Computed values

[r2SCAN] In₃Al₃P₂Sb₄ (P3m1, no. 156), at a pressure of 1 GPa: volume = 28.6 Å³/atom
[PBEsol] CsBa (C2/m, no. 12), [010] axis strained uniaxially by -1%: volume = 76.3 Å³/atom
[PBE+D3(BJ)] In8Te2Se3S3 (Pm), +1.5% biaxial strain in the (001) plane, other dimensions held (remark: doubtful: the gap is so narrow that the bands may be inverted): hole mass (harmonic mean over directions) = 0.112 m_e
[LDA] CdCl₂ (R-3m, no. 166) (remark: without LO-TO splitting): highest zone-center phonon frequency = 236 cm-1
[PBE] ordered Si₀.₅Sn₀.₅ (Imm2, no. 44): density = 4.397 g/cm³, mean distance to the nearest neighbour = 2.566 Å, lattice constant a = 4.244 Å, lattice constant b = 4.295 Å, lattice constant c = 18.25 Å, mean distance from the Sn site to its 4 nearest neighbours = 2.681 Å
[MACE-MPA-0 (machine-learned potential)] Ti₃Ir₃Ge₂Si (P3, no. 143) (remark: doubtful): shear modulus (Hill average) = 69.41 GPa, Young's modulus (Hill average) = 186.1 GPa, Poisson's ratio (Hill average) = 0.341, longitudinal speed of sound in a polycrystal = 5.139 km/s, transverse speed of sound in a polycrystal = 2.527 km/s, elastic Debye temperature = 341.3 K
[PBEsol] rhombohedral BiAlO₃ (R3c, no. 161), [0001] axis strained uniaxially by -2.4%: lattice constant a = 5.392 Å, lattice constant c = 12.98 Å, density = 8.659 g/cm³, mean distance to the nearest neighbour = 1.980 Å, shortest distance from O to its first shell of neighbours = 1.887 Å, longest distance from O to its first shell of neighbours = 1.953 Å; vs lab value: unstrained BiAlO3 (R3c): a = 5.375, c = 13.391 Å (powder); unstrained BiAlO3 (perovskite, R3c): density = 8.201 g/cm³ (from unit-cell volume)
[LDA] CdI₂ (R-3m, no. 166): volume = 32.3 Å³/atom; vs lab value: CdI2 (P3m1): volume = 35.45 Å³/atom (diffraction)
[PBE] Mg2ZrGeO6 (R3): density = 4.689 g/cm³, mean distance to the nearest neighbour = 1.980 Å, lattice constant a = 5.205 Å, lattice constant c = 13.97 Å, mean distance from the Zr site to its 6 nearest neighbours = 2.124 Å
[PBE] TaW (Cmmm, no. 65): volume = 17.0 Å³/atom
[B3PW91] ordered Si₀.₂₅Ge₀.₇₅ (P-6m2, no. 187), [1-100] axis strained uniaxially by +1%: calculated band gap = 1.16 eV
[r2SCAN] NaLaSn₂O₆ (I-42m, no. 121): mean electron effective mass = 0.33 m_e